Simulation summary

[DD-RSH-CAM] tetragonal CdTiN2 (space group No. 122): computed smallest direct gap = 3.935 eV
[HSE06+D3] 1T-HfSe2, +1.5% [1-100] uniaxial strain: computed smallest direct gap = 2.127 eV, hole mass (harmonic mean over directions) = 0.268 m_e, energy relative to the unstrained cell = 1.523 meV/atom, uniaxial stress, positive in tension = 1.667 GPa; vs lab value: unstrained HfSe2 (1T, P-3m1): smallest direct gap 2.02 eV (reflectivity)
[HSE06+D3] CO2-III, at 4 GPa: computed smallest direct gap = 9.419 eV, hole mass (harmonic mean over directions) = 2.169 m_e
[GGA-PBEsol] trigonal Ca2HgO3 (space group No. 164): computed smallest direct gap = 1.582 eV
[HISS] triclinic C14H12N2S4 (space group No. 2), at 8 GPa: computed smallest direct gap = 1.458 eV
[DSH] Ba2ZnO3 (space group Immm), +2% uniaxial strain along [100], other dimensions held: computed smallest direct gap = 3.211 eV
[LDA] CdP2 (space group Pna21), +1% biaxial strain in the (100) plane: computed smallest direct gap = 1.454 eV; vs lab value: unstrained CdP2 (P43212): band gap 2.02 eV (single crystal, 293 K)
[LDA] orthorhombic AgBiF4 (space group No. 31): computed smallest direct gap = 2.008 eV
[HSE06+D3] triclinic C2H6N10S2 (space group No. 2), ε_biax = -1% in the (001) plane: computed smallest direct gap = 3.466 eV, energy relative to the unstrained cell = 0.590 meV/atom, mean in-plane stress, positive in tension = -0.495 GPa
[HSE] BaC2 (space group C2/c): computed smallest direct gap = 3.387 eV
[PBE0] monoclinic IrInS4 (space group No. 10), at the lattice parameters of IrAuS4: computed smallest direct gap = 2.225 eV
[MN15-L] RbPbRhF6 (space group F-43m), on the lattice of RbBaRhF6: computed smallest direct gap = 2.454 eV
[GGA-PBEsol] Mg2HgSSe2 (space group Cmc21), on the lattice of Cd2HgSSe2: computed smallest direct gap = 1.331 eV
[mTASK] orthorhombic Na2CdBr4 (space group No. 65), uniaxial [001] strain of -2.25%, laterally clamped: computed smallest direct gap = 5.353 eV
[GGA-PBEsol] rhombohedral TlCu2InCl6 (space group No. 148): computed smallest direct gap = 1.206 eV
[HSE06+D3] C3H3BrN2O3 (space group P21/m): computed smallest direct gap = 4.316 eV
[rVV10] cubic Ge3Cl8 (space group No. 219), at 6 GPa: computed smallest direct gap = 3.212 eV
[DSH] orthorhombic ScSeF (space group No. 59): computed smallest direct gap = 3.237 eV
[HSE] NaLiZnTe2 (space group P3m1): computed smallest direct gap = 1.775 eV, hole mass (harmonic mean over directions) = 0.445 m_e
[r²SCAN] cubic BaTiO3 (space group Pm-3m): computed smallest direct gap = 2.280 eV; vs lab value: band gap 3.41 eV (thermal gap from high-temperature equilibrium conductivity (above 600 C), conductivity minimum vs PO2)
[RS-DDH] rhombohedral Mg2ZrPbO6 (space group No. 146): computed smallest direct gap = 4.516 eV
[HSE] monoclinic Ga4TiO8 (space group No. 12): computed smallest direct gap = 4.247 eV
[GW (G0W0 from r²SCAN)] triclinic C10H10AuN2Se8 (space group No. 2): computed smallest direct gap = 0.638 eV
[HSE] Cs2CuIrBr6 (space group Fm-3m): computed smallest direct gap = 1.405 eV